Computed values

AlI<sub>3</sub> (aluminium triiodide) [P2<sub>1</sub>/c, no. 14] by BEEF-vdW => volume 49.9 Å³ per atom [experimental value: volume 41.17 Å³/atom (diffraction)]
Au<sub>3</sub>Hf [Pmmn, no. 59] by revTPSS => volume 17.5 Å³ per atom
AlNdGe [I4<sub>1</sub>md, no. 109] by MS2 => volume 21.6 Å³ per atom
K2CuGa3Se6 [C2/c] by optB88-vdW => volume 26.7 Å³ per atom [experimental value: volume 26.18 Å³/atom (293 K, diffraction)]
C15 Co<sub>2</sub>Sc by revPBE+D3 => volume 13.0 Å³ per atom [experimental value: volume 13.63 Å³/atom (diffraction)]
KH<sub>3</sub>Se<sub>2</sub>O<sub>6</sub> (potassium trihydrogen selenite) [Pbcn, no. 60] by PBE+D3 => volume 13.3 Å³ per atom
211 MAX phase AlNb<sub>2</sub>C by optB88-vdW => volume 14.7 Å³ per atom
rutile-type iron difluoride by r2SCAN-L => volume 12.1 Å³ per atom [experimental value: volume 12.17 Å³/atom (diffraction)]